{"formula": "BaSr₂BPO₃", "sg": "P6₃mc", "xc": "r2SCAN", "average high-frequency dielectric constant": 4.471, "direction-averaged n(0)": 2.115, "signed birefringence (nε − nω)": -0.085}
{"formula": "Tl3VSeS3", "sg": "R3m", "xc": "PBEsol", "average high-frequency dielectric constant": 9.054, "direction-averaged n(0)": 3.009}
{"formula": "TiPb2O6", "sg": "P-31m", "xc": "r2SCAN", "average high-frequency dielectric constant": 7.226, "direction-averaged n(0)": 2.688}
{"formula": "Rb2ZnO2", "sg": "I4/mmm", "xc": "EV93", "average high-frequency dielectric constant": 2.751, "direction-averaged n(0)": 1.659}
{"formula": "K2S2O5", "sg": "P21/m", "xc": "r2SCAN", "average high-frequency dielectric constant": 2.393, "direction-averaged n(0)": 1.547}
{"formula": "YC₃O₆H₃", "sg": "R3m", "xc": "HLE16", "average high-frequency dielectric constant": 2.751, "direction-averaged n(0)": 1.659, "signed birefringence (nε − nω)": -0.029}
{"formula": "BaMgB₂O₅", "sg": "C2", "xc": "AK13", "average high-frequency dielectric constant": 2.509, "direction-averaged n(0)": 1.584}
{"formula": "Cs₂H₄AsP", "sg": "Imm2", "xc": "r2SCAN", "average high-frequency dielectric constant": 3.614, "direction-averaged n(0)": 1.901}
{"formula": "KCaBi", "sg": "P4/nmm", "xc": "r2SCAN", "average high-frequency dielectric constant": 6.172, "direction-averaged n(0)": 2.484}
{"formula": "ZnSe", "sg": "R3m", "xc": "N12", "average high-frequency dielectric constant": 6.861, "direction-averaged n(0)": 2.619, "observed": "ZnSe (F-43m): refractive index = 2.42 (at 7000 nm); ZnSe (zinc blende, F-43m): electronic permittivity = 5.75"}
{"formula": "ordered ZrTa₀.₅Nb₀.₅O₄F", "sg": "P2", "xc": "PBEsol", "average high-frequency dielectric constant": 4.587, "direction-averaged n(0)": 2.142}
{"formula": "ordered In₀.₂Ga₀.₈N", "sg": "I4̄", "xc": "PBEsol", "remark": "doubtful", "average high-frequency dielectric constant": 6.626, "Tr(κL)/3 at 300 K [W m⁻¹ K⁻¹]": 78.90, "basal-plane (⊥ c) lattice thermal conductivity at T = 300 K [W m⁻¹ K⁻¹]": 79.39, "κL,c(300 K) [W m⁻¹ K⁻¹]": 77.94, "directionally averaged lattice thermal conductivity at 300 K without isotope scattering [W m⁻¹ K⁻¹]": 87.87, "direction-averaged n(0)": 2.574, "observed": "In0.2Ga0.8N (alloy, P63mc): thermal conductivity = 4.7 W/(m K) (film, doped, 125 nm, along c, 295 K, time-domain thermoreflectance)"}
{"formula": "KY₂NbO₆", "sg": "R3", "xc": "r2SCAN+D3(BJ)", "average high-frequency dielectric constant": 3.824, "direction-averaged n(0)": 1.956, "signed birefringence (nε − nω)": -0.053}
{"formula": "SbAs₃N₄O₄", "sg": "P1", "xc": "PBEsol", "average high-frequency dielectric constant": 4.187, "direction-averaged n(0)": 2.046}
{"formula": "SrHe₂TiF₆", "sg": "Fm3̄m", "xc": "LDA", "average high-frequency dielectric constant": 2.161, "direction-averaged n(0)": 1.470, "signed birefringence (nε − nω)": 0.000}
{"formula": "NaO", "sg": "P-6m2", "xc": "r2SCAN", "average high-frequency dielectric constant": 2.418, "direction-averaged n(0)": 1.555}
{"formula": "Li3SbS4", "sg": "P-43m", "case": "+0.5% biaxial strain in the (001) plane", "xc": "LDA", "remark": "doubtful", "average high-frequency dielectric constant": 4.625, "direction-averaged n(0)": 2.151}
{"formula": "ordered KBaAs₀.₇₅P₀.₂₅", "sg": "P4̄3m", "xc": "PBEsol+D3(BJ)", "remark": "doubtful", "average high-frequency dielectric constant": 6.262, "direction-averaged n(0)": 2.502}
{"formula": "orthorhombic BaSi₂", "case": "-0.8% biaxial strain in the (010) plane", "xc": "r2SCAN", "remark": "doubtful", "average high-frequency dielectric constant": 10.49, "direction-averaged n(0)": 3.238}
{"formula": "YBiO₃", "sg": "R3c", "xc": "LDA", "average high-frequency dielectric constant": 5.313, "direction-averaged n(0)": 2.305, "signed birefringence (nε − nω)": -0.044}
{"formula": "CdZrSeO6", "sg": "P312", "xc": "PBEsol", "average high-frequency dielectric constant": 4.812, "direction-averaged n(0)": 2.194}
{"formula": "LaTeO3F", "sg": "P-1", "xc": "r2SCAN+D4", "average high-frequency dielectric constant": 3.071, "direction-averaged n(0)": 1.752}
{"formula": "ordered CdBr₀.₅Cl₂.₅", "sg": "C2", "xc": "PBEsol", "average high-frequency dielectric constant": 2.980, "direction-averaged n(0)": 1.726}
{"formula": "Al₂SiO₅", "sg": "Cmcm", "xc": "PBEsol", "average high-frequency dielectric constant": 3.146, "direction-averaged n(0)": 1.774, "observed": "Al2SiO5 (orthorhombic): refractive index = 1.66 (at 589 nm)"}
{"formula": "Cs₂KLa₃Te₆", "sg": "C2/m", "xc": "r2SCAN+D3(BJ)-ATM", "average high-frequency dielectric constant": 5.447, "direction-averaged n(0)": 2.334}
{"formula": "ordered Ba₀.₅Sr₁.₅GeSe₄", "sg": "Pm", "xc": "r2SCAN", "average high-frequency dielectric constant": 5.388, "direction-averaged n(0)": 2.321}
{"formula": "CsK₂BiF₆", "sg": "R3", "xc": "r2SCAN", "average high-frequency dielectric constant": 2.185, "direction-averaged n(0)": 1.478, "signed birefringence (nε − nω)": -0.015}
{"formula": "MgBiO3", "sg": "R-3", "xc": "LDA", "remark": "doubtful", "average high-frequency dielectric constant": 6.727, "direction-averaged n(0)": 2.594}
{"formula": "Ga₄AlAs₃N₂", "sg": "C2", "xc": "PBEsol", "remark": "doubtful", "average high-frequency dielectric constant": 11.68, "direction-averaged n(0)": 3.418}
{"formula": "NaBeSb", "sg": "P6₃/mmc", "xc": "r2SCAN+D3(BJ)", "average high-frequency dielectric constant": 8.714, "direction-averaged n(0)": 2.952}
{"formula": "LiZnPO₄", "sg": "I4̄", "case": "-0.5% uniaxial strain along [100]", "xc": "r2SCAN+D3(BJ)-ATM", "average high-frequency dielectric constant": 2.597, "direction-averaged n(0)": 1.611}
{"formula": "GaN", "sg": "R3m", "xc": "N12", "average high-frequency dielectric constant": 5.640, "direction-averaged n(0)": 2.375, "signed birefringence (nε − nω)": 0.018, "observed": "GaN (P63mc): electronic permittivity = 5.35, refractive index = 2.6 (near the band-gap wavelength)"}